* H<sub>2</sub>TeO<sub>4</sub> in P2<sub>1</sub>2<sub>1</sub>2<sub>1</sub>: SevenNet-l3i5+D3(BJ) (machine-learned potential) volume 11.5 Å³/atom
* Zr<sub>2</sub>C in R-3m: PET-OMat-S (machine-learned potential) volume 17.3 Å³/atom
* MnTe in R-3m: vdW-DF-cx volume 23.3 Å³/atom; vs measured: MnTe (P63/mmc): volume 25.20 Å³/atom (diffraction)
* PdPbBi in I4mm, +1% equibiaxial strain in (001): PBE+D3(BJ) volume 24.2 Å³/atom
* ZrZn3 in I4/mmm: PBEsol volume 15.9 Å³/atom
* MgInGaSnN<sub>4</sub> in Pm: PBEsol volume 13.6 Å³/atom
* beta-LaSc<sub>3</sub>B<sub>4</sub>O<sub>12</sub> in R32: SevenNet-l3i5 (machine-learned potential) volume 11.4 Å³/atom; vs measured: LaSc3B4O12 (Cc): volume 11.10 Å³/atom (diffraction)
* NaCl-type HgS: PBEsol (remark: doubtful) volume 20.4 Å³/atom; vs measured: HgS (F-43m): volume 25.05 Å³/atom (diffraction)
* TiTaWMo in Cmm2, +0.8% equibiaxial strain in (010): EAM (force field) volume 16.9 Å³/atom
* NiAl<sub>2</sub>O<sub>4</sub> in Fd-3m: rigid-ion Morse (force field) volume 9.4 Å³/atom
* MgGeN2 in P3m1, -1.5% biaxial strain in the (0001) plane: PBE+D3(BJ) volume 11.7 Å³/atom
* Ruddlesden–Popper Sr<sub>3</sub>V<sub>2</sub>O<sub>7</sub>: PBE+U volume 13.1 Å³/atom
* Si<sub>5</sub>C<sub>4</sub>Sn in R3m, P = 4.5 GPa: rev-vdW-DF2 volume 12.9 Å³/atom
* NiAs-type PtSb, +2% equibiaxial strain in (11-20): PET-OMAD-S (machine-learned potential) volume 20.9 Å³/atom; vs measured: unstrained PtSb (P63/mmc): volume 20.20 Å³/atom (diffraction)
* cubic AlV<sub>2</sub>O<sub>4</sub>, relaxed from Fd-3m: PBEsol (remark: doubtful) volume 9.6 Å³/atom; vs measured: volume 9.82 Å³/atom (diffraction)
* Sb in Pm-3m, at 8 GPa: r²SCAN+D3(BJ) volume 25.9 Å³/atom; vs measured: Sb (Pm-3m) at ambient pressure: volume 31.55 Å³/atom (diffraction)
* GeSiO<sub>4</sub> in P6<sub>3</sub>, -3% equibiaxial strain in (0001): PBE volume 16.2 Å³/atom
* InB<sub>3</sub>N<sub>2</sub>As<sub>2</sub> in R3m, P = 16 GPa: PET-OMat-S (machine-learned potential) volume 11.4 Å³/atom
* Mo2CrVN4 in P-3m1, -2.4% (0001) biaxial strain: SevenNet-0 (machine-learned potential) volume 9.0 Å³/atom
* NiSb<sub>2</sub> in Pnnm, -1.6% equibiaxial strain in (010): PET-MAD-S 1.6 (machine-learned potential) volume 20.7 Å³/atom; vs measured: unstrained NiSb2 (Pnnm): volume 20.95 Å³/atom (diffraction)
* HfO<sub>2</sub> in P6<sub>4</sub>22, P = 2 GPa: PET-OMAD-S (machine-learned potential) volume 17.9 Å³/atom; vs measured: HfO2 (P21/c) at ambient pressure: volume 11.53 Å³/atom (diffraction)
* AlF<sub>3</sub> in Pm-3m, input symmetry: R32, No. 155: PBE volume 12.1 Å³/atom; vs measured: AlF3 (R-3c): volume 10.92 Å³/atom (diffraction)
* MgCdPI in P3m1, +0.5% equibiaxial strain in (0001): PET-OMAD-S+D3(BJ) (machine-learned potential) volume 29.0 Å³/atom
* Ni<sub>3</sub>Ru<sub>2</sub>Al<sub>3</sub> in Pmm2: PET-OMat-S (machine-learned potential) volume 12.6 Å³/atom